Calculated properties

In experiments on unstrained SrTiO3 (Pm-3m), the volume is 11.91 Å³/atom (diffraction). With PET-OMAD-S (machine-learned potential), we obtain for cubic SrTiO3 (Pm-3m) (+0.8% biaxial strain in the (110) plane) an average volume per atom of 11.9 Å3/atom.

Calculations on PtAsCu6 (Fm-3m) with RPBE yield an average volume per atom of 13.5 Å3/atom.

Calculations on Sr2BiTaO6 (Amm2) (-1% biaxial strain in the (010) plane) with SevenNet-0 (machine-learned potential) yield an average volume per atom of 17.2 Å3/atom.

With PBE, we obtain for Mn2GaSn2 (Cmce) an average volume per atom of 17.4 Å3/atom.

In the lab, Ti (Im-3m) shows a volume of 17.68 Å³/atom (298 K, diffraction). With PBEsol, we obtain for bcc Ti an average volume per atom of 16.5 Å3/atom.

Experiment gives unstrained VNi2 (Immm) a volume of 11.57 Å³/atom (diffraction). With r2SCAN, we obtain for Pt2Mo-type VNi2 (Immm) (-1% uniaxial strain along [100]) an average volume per atom of 11.1 Å3/atom.

With r2SCAN, we obtain for ordered Zr0.25Ti0.75O2 (P2) (+1.6% uniaxial strain along [001]) an average volume per atom of 10.8 Å3/atom.

With LDA, we obtain for ordered Mg0.75Zn0.25O (C2/m) (C2/m order with 42% unlike pairs) an average volume per atom of 9.2 Å3/atom.

Calculations on Mn3Ag2Cu (P3m1) with PET-OMat-S (machine-learned potential) yield an average volume per atom of 14.7 Å3/atom.

Calculations on InB2N2As (P3m1) with r2SCAN+D3(BJ) yield an average volume per atom of 10.7 Å3/atom.

With r2SCAN, we obtain for Ru2CoPtAl4 (P4/mmm) an average volume per atom of 13.0 Å3/atom.

With PBE, we obtain for Mg3Ni3As4 (P-43m) an average volume per atom of 19.2 Å3/atom.

Calculations on LaAlSc2O6 (P4/mmm) with r2SCAN yield an average volume per atom of 13.0 Å3/atom.

Measurements on OsO4 (C2) find a volume of 16.43 Å³/atom (diffraction). With r2SCAN+D3(BJ), we obtain for OsO4 (C2/c) an average volume per atom of 15.1 Å3/atom.

Calculations on In3GaTe4 (P3m1) (-2% biaxial strain in the (0001) plane) with PBE+D3(BJ) yield an average volume per atom of 32.6 Å3/atom.

With PBE+D4, we obtain for ordered ZnSe0.5Te0.5 (R3m) an average volume per atom of 25.4 Å3/atom.